Computed values

DFT-LDA gives NbW3Se8 (space group Pmm2) a D(E) averaged from about 0.4 eV below to about 0.4 eV above E<sub>F</sub> of 0.296 states/eV per atom.
SevenNet-0 (machine-learned potential) predicts that Cu<sub>4</sub>OS (space group P-43m) has a formation energy from the elements of -0.2 eV atom⁻¹.
DFT (PBE) predicts that wurtzite LiCl has an a-axis lattice constant of 3.933 Å, a cell parameter along the c axis of 6.285 Å, a density ρ of 1.672 g/cm^3, an average nearest-neighbour interatomic distance of 2.390 Å and a shortest interatomic distance of 2.390 Å. In experiments on LiCl (P63mc), a = 3.852, c = 6.118 Å (film, 223 K, powder X-ray diffraction). In experiments on LiCl (cubic, Fm-3m), the density is 2.07 g/cm³ (298 K).
HSE06@PBE predicts that a sheet of PdPtSe2S2 (space group P-1) (1 layer) has an IP of 6.0 eV.
DFT-LDA gives a (010) slab of InGa<sub>2</sub>As<sub>3</sub> (space group Imm2) (t<sub>film</sub> = 6.1 Å) an electron work function of 5.2 eV.
DFT (PBEsol) gives SnPb<sub>2</sub>GeSe<sub>2</sub>S<sub>2</sub> (space group Pm) a density ρ of 6.722 g/cm^3, an average nearest-neighbour interatomic distance of 2.678 Å, an a-axis lattice constant of 4.133 Å, a unit-cell edge length b of 8.244 Å, a cell parameter along the c axis of 6.002 Å and a lattice parameter β (conventional cell) of 90.08 degrees.
PBE+D3(BJ) predicts that a neutral Ag-on-Al antisite in Al3Ag (space group Pm-3m) (32-atom cell) (remark: doubtful) has a D(E) averaged from about 0.4 eV below to about 0.4 eV above E<sub>F</sub> of 0.361 states/eV per atom.
rev-vdW-DF2 predicts that a neutral selenium antisite on the tellurium site (Se<sub>Te</sub>) in ordered GaTe<sub>0.5</sub>Se<sub>0.5</sub> (space group P6<sub>3</sub>mc) (32 atoms per supercell, pure elements as reference) has an energy of formation of -0.6 eV.
MACE-MPA-0 (machine-learned potential) predicts that a silver atom occupying a silicon lattice site (Ag<sub>Si</sub>) in TiSiO<sub>4</sub> (space group P321) (1/6 substitution) has a ΔE<sub>sub</sub> of 11.4 eV.
DFT (PBEsol) gives a (110) slab of TiMg (space group Pm-3m) (t<sub>film</sub> = 9.4 Å) a calculated bandgap of 0.0 eV.
DFT (PBEsol) gives WSnTeSe<sub>3</sub> (space group C2/m) a D(E) averaged from about 0.4 eV below to about 0.4 eV above E<sub>F</sub> of 0.440 states/eV per atom.
PET-MAD-S 1.6 (machine-learned potential) predicts that CoTe<sub>2</sub> (space group Pnnm) has a mean atomic volume of 22 Å³/atom. In the lab, it shows a volume of 21.60 Å³/atom (diffraction).
r2SCAN meta-GGA predicts that stage-1 LiC<sub>6</sub> has an a-axis lattice constant of 4.310 Å and a cell parameter along the c axis of 3.655 Å. As measured, LiC6 (P6/mmm) has a = 4.32, c = 3.7 Å (in situ neutron powder diffraction).
DFT (PBE) predicts that the (100) surface of PtNiSi (space group I-4m2) (3.9 Å film) has a D(E) averaged from about 0.2 eV below to about 0.2 eV above E<sub>F</sub> of 0.525 states/eV per atom.
DFT (PBEsol) gives Be<sub>2</sub>YTaSi<sub>2</sub> (space group P-3m1) a D(E) averaged from about 0.4 eV below to about 0.4 eV above E<sub>F</sub> of 0.214 states/eV per atom.
DFT-LDA predicts that a (0001) slab of Ag<sub>3</sub>AuS<sub>2</sub> (space group R32) (t<sub>film</sub> = 8.2 Å) has a specific surface energy of 0.9 J m-2.